DFT results

According to r²SCAN+D4, pyrope (Mg3Al2Si3O12) (remark: without LO-TO splitting) has a highest zone-center phonon frequency of 1075 cm⁻¹.

At the r²SCAN+rVV10 level, platinum diselenide (P-3m1, no. 164) (remark: without LO-TO splitting) shows a highest zone-center phonon frequency of 228 cm⁻¹.

According to revPBE, B2 thallium chloride (remark: negative for an imaginary frequency, so the structure is unstable in this method; without LO-TO splitting) has a highest zone-center phonon frequency of -37 cm⁻¹. Measurements on it find a zone-centre TO phonon of 63 cm⁻¹ (infrared reflectivity oscillator fit).

At the HSEsol level, monoclinic nickel tungstate (remark: without LO-TO splitting) shows a highest zone-center phonon frequency of 925 cm⁻¹. As measured, it has a highest zone-centre phonon of 890 cm⁻¹ (wolframite, monoclinic P2/c, powder, Raman spectroscopy).

At the DFT-PBE level, TbPO4 (I41/amd) (remark: without LO-TO splitting) shows a highest zone-center phonon frequency of 1008 cm⁻¹. In experiments on it, the highest zone-centre phonon is 1049 cm⁻¹ (zircon, single crystal, 298 K, highest Raman-active mode, B1g internal; 11 of 12 expected Raman modes observed, polarized Raman).

According to PBE+D3, RbFeMo2O8 (P-3m1) (remark: D3 may have made this false; without LO-TO splitting) has a highest zone-center phonon frequency of 933 cm⁻¹.

According to DFT-r2SCAN, spinel cadmium chromite (remark: without LO-TO splitting) has a highest zone-center phonon frequency of 691 cm⁻¹. In experiments on it, the highest zone-centre phonon is 647 cm⁻¹ (cubic spinel, single crystal, 290 K, Raman scattering).

According to RPBE, α-lithium iridate (remark: without LO-TO splitting) has a highest zone-center phonon frequency of 634 cm⁻¹. As measured, it has a highest zone-centre phonon of 640 cm⁻¹ (powder, micro-Raman).

According to DFT-PBEsol, 2H-tungsten diselenide (remark: without LO-TO splitting) has a highest zone-center phonon frequency of 306 cm⁻¹. Experiment gives it a highest zone-centre phonon of 310 cm⁻¹ (resonant Raman scattering).

According to vdW-DF2, B3 aluminum arsenide (remark: without LO-TO splitting) has a highest zone-center phonon frequency of 329 cm⁻¹. Measurements on AlAs (F-43m) find a highest zone-centre phonon of 363 cm⁻¹ (zinc blende, Raman).

At the optB86b-vdW level, alpha-magnesium (remark: without LO-TO splitting) shows a highest zone-center phonon frequency of 246 cm⁻¹. Experiment gives it a highest zone-centre phonon of 7.23 THz (hcp, 290 K, Γ3+ mode, from force-constant fit to measured phonon data).

At the optB88-vdW level, calcium tungstate (I41/a, no. 88) (remark: without LO-TO splitting) shows a highest zone-center phonon frequency of 896 cm⁻¹. Measurements on it find a highest zone-centre phonon of 912 cm⁻¹ (scheelite, single crystal, Raman, Ag mode).

At the r²SCAN+D4 level, tantalum(V) nitride (Cmcm, no. 63) (remark: without LO-TO splitting) shows a highest zone-center phonon frequency of 904 cm⁻¹. When Ta3N5 (orthorhombic Ta3N5, Cmcm) is measured, the highest zone-centre phonon is 910 cm⁻¹ (film, 300 K, Raman spectroscopy).

At the revPBE+D3 level, chalcopyrite silver gallium telluride (remark: without LO-TO splitting) shows a highest zone-center phonon frequency of 209 cm⁻¹.

At the LAK level, perovskite KMgF3 (Pm-3m) (remark: without LO-TO splitting) shows a highest zone-center phonon frequency of 492 cm⁻¹. Experiment gives KMgF3 (Pm-3m) a highest zone-centre phonon of 456.7 cm⁻¹ (single crystal, infrared reflectivity at room temperature).

At the PET-MAD, harmonic, on a structure that the potential relaxed and DFT didn't level, cubic zinc selenide (remark: without LO-TO splitting) shows a highest zone-center phonon frequency of 208 cm⁻¹. Experiment gives it a highest zone-centre phonon of 205 cm⁻¹ (zinc blende, powder, 300 K, Raman scattering).